Calculated properties

We ran GW (G₀W₀@PBE) on orthorhombic perovskite BTO (-1.5% uniaxial strain along [010]) and found that its theoretical smallest valence-to-conduction band gap at the same k-point is 3.816 eV. As measured, unstrained BaTiO3 (tetragonal, P4mm) has a smallest direct gap of 3.05 eV (single crystal, 298 K, from k^2 extrapolation, optical absorption edge).
We ran HSE06@PBE on CdSnO3 (cadmium metastannate) (R32) (+3% biaxial strain in the (11-20) plane, other dimensions held) and found that its theoretical smallest valence-to-conduction band gap at the same k-point is 1.564 eV. In the lab, unstrained CdSnO3 (Pnma) shows a band gap of 3.0 eV (powder).
We ran DFT (PBEsol) on CuAu-ordered InGaP2 (P-4m2) and found that its theoretical smallest valence-to-conduction band gap at the same k-point is 0.888 eV. In the lab, InGaP2 (alloy, F-43m) shows a band gap of 1.9 eV (295 K).
We ran GW (G₀W₀@PBE) on LiAlO2 (lithium aluminum oxide) (R-3m) and found that its theoretical smallest valence-to-conduction band gap at the same k-point is 6.061 eV.
We ran r²SCAN+D3(BJ) on SnGeSe4 (P-3m1) and found that its theoretical smallest valence-to-conduction band gap at the same k-point is 0.687 eV.
When Cs2Pb2Cl3Br3 (Cm) (+0.8% biaxial strain in the (100) plane) is calculated with HSE06@PBE, the theoretical smallest valence-to-conduction band gap at the same k-point is 2.249 eV. In experiments on unstrained CsPbBr1.5Cl1.5 (alloy, Pnma), the band gap is 2.72 eV.
When Al2PAs (P-4m2) is calculated with GW (G₀W₀@PBE), the theoretical smallest valence-to-conduction band gap at the same k-point is 2.094 eV.
We ran r²SCAN+D3(BJ) on SnGe3O8 (Cmmm) (-4.5% uniaxial strain along [001], other dimensions held) and found that its theoretical smallest valence-to-conduction band gap at the same k-point is 2.770 eV.
When monoclinic HfO2 (P21/c) is calculated with PBE0, the theoretical smallest valence-to-conduction band gap at the same k-point is 6.518 eV. In the lab, HfO2 (P21/c) shows a smallest direct gap of 5.61 eV (monoclinic, powder, 300 K, diffuse reflectance).
We ran GLLB-SC on MgZnO2 (magnesium zinc oxide) (P-4m2) (-1.2% biaxial strain in the (001) plane) and found that its theoretical smallest valence-to-conduction band gap at the same k-point is 4.193 eV. In the lab, MgZnO2 (alloy, P63mc) shows a band gap of 4.5 eV (film).
We ran rev-vdW-DF2 on ScBN2 (P3m1) and found that its theoretical smallest valence-to-conduction band gap at the same k-point is 2.354 eV.
When CuInSi2O6 (C2/c) is calculated with HSE06 hybrid DFT, the theoretical smallest valence-to-conduction band gap at the same k-point is 2.961 eV.
When tetragonal perovskite PTO (-0.5% biaxial strain in the (001) plane) is calculated with DFT (PBE), the theoretical smallest valence-to-conduction band gap at the same k-point is 2.846 eV.
We ran GFN1-xTB (tight binding) on WMo3S4Se4 (P3m1) (+1.8% shear strain between [11-20] and [1-100]) (remark: doubtful: the gap is so narrow that the bands may be crossed or inverted) and found that its theoretical smallest valence-to-conduction band gap at the same k-point is 0.327 eV.
We ran DFT-LDA on GeSi3O8 (P3m1) and found that its theoretical smallest valence-to-conduction band gap at the same k-point is 4.710 eV.
We ran GW (G₀W₀@PBE) on CsCl-type rubidium fluoride and found that its theoretical smallest valence-to-conduction band gap at the same k-point is 9.141 eV. As measured, RbF (NaCl structure, Fm-3m) has a band gap of 10.3 eV.